Q: What does LAK give for Sn2CuAu (Pmma, No. 51) (remark: doubtful: it includes the strain energy of another functional's geometry)?
A: The formation energy is 0.13 eV/atom.

Task: estimate the PBE+U result for Zn10Ir3Eu2 (P4/mbm, No. 127).
Answer: formation energy -0.24 eV/atom

Task: estimate the GGA-PBEsol result for LiMn4O8 (R-3m).
Answer: formation energy -1.81 eV/atom

When CuZr2 (I4/mmm) is measured, the formation enthalpy is -33 kJ/mol (by calorimetry).
Task: estimate the r²SCAN result for CuZr2 (I4/mmm) (remark: doubtful: it includes the strain energy of another functional's geometry).
Answer: formation energy -0.14 eV/atom

Q: What does GGA-PBE give for TiPt3Al2 (P-3m1) (remark: doubtful: it includes the strain energy of another functional's geometry)?
A: The formation energy is -0.93 eV/atom.

Q: What does r2SCAN+rVV10 give for YScAl2N4 (Pmm2) (remark: doubtful: it includes the strain energy of another functional's geometry)?
A: The formation energy is -1.66 eV/atom.

Task: estimate the DFT-LDA result for TiCaO2Cl2 (Pmm2, No. 25) (remark: doubtful: it includes the strain energy of another functional's geometry).
Answer: formation energy -2.77 eV/atom

Task: estimate the SevenNet-0 (machine-learned potential) result for WSn2 (P6222).
Answer: formation energy 0.65 eV/atom

Task: estimate the GGA-PBE result for Hf2BiLiO6 (I-42m, No. 121) (remark: doubtful: it includes the strain energy of another functional's geometry).
Answer: formation energy -2.61 eV/atom

Q: What does WC give for ZnFeTe2 (P-4m2, No. 115) (remark: doubtful: it includes the strain energy of another functional's geometry)?
A: The formation energy is 0.09 eV/atom.

Q: What does r²SCAN give for ScRbK2Cl6 (Fm-3m, No. 225)?
A: The formation energy is -2.26 eV/atom.

Q: What does LAK give for MoTi2C2Si (P63mc, No. 186) (remark: doubtful: it includes the strain energy of another functional's geometry)?
A: The formation energy is -0.64 eV/atom.